We ran PET-OMat-S (machine-learned potential) on monoclinic Cs₄CrSe₃S (Cm, no. 8) and found that its Hill shear modulus is 5.39 GPa, its VRH Young's modulus is 14.09 GPa, its highest phonon frequency at q = 0 for the cell used in the calculation is 388.8 cm⁻¹, its enthalpy of mixing ΔH_mix from the I-42m end members Cs₄CrSe₄ and Cs₄CrS₄ is 0.127 meV per atom, its Voigt-Reuss-Hill Poisson ratio ν_VRH is 0.308 and its longitudinal wave velocity of the polycrystalline aggregate is 2.258 km s⁻¹. When Sb substituting for Ge (site 1 of 4) in Ni6PtGe4 (P3m1) (1 in 12) is calculated with PET-OMat-S (machine-learned potential), the substitutional energy is 0.15 eV. When orthorhombic AgCu₃(001) (Imma, no. 74) (thickness t = 14.7 Å) is calculated with hybrid DFT (HSE06), the computed electronic band gap is 0.00 eV. Measurements on Ba2BiNbO6 (double perovskite, R-3) find a smallest direct gap of 3.24 eV (film, UV-vis transmission and reflection). We ran HISS on monoclinic Ba₂BiNbO₆(010) (C2/m, no. 12) (thickness t = 9.0 Å) and found that its computed minimum direct band gap is 1.968 eV. We ran r2SCAN+SOC on the (10-10) surface of La3ZnAl3Si2 (P-62m) (12.5 Å film) and found that its work function is 2.43 eV. We ran DFT-PBEsol on a neutral C vacancy (site 7 of 8) in Hf5Ti3C8 (P1) (48-atom cell, from the pure elements) and found that its energy of formation is 0.80 eV. When Ge_C in trigonal Ti₃SiCN (P-3m1, no. 164) (1 out of 8) is calculated with hybrid DFT (HSE06), the density of states within about 0.4 eV of the Fermi energy is 0.291 states/eV per atom. We ran MS-PBEl on neutral Vac_Pd (site 2 of 5) in tetragonal VPd₁₂Ag₃ (P4/mmm, no. 123) (32-atom host supercell) and found that its density of states within about 0.4 eV of the Fermi energy is 0.940 states/eV per atom.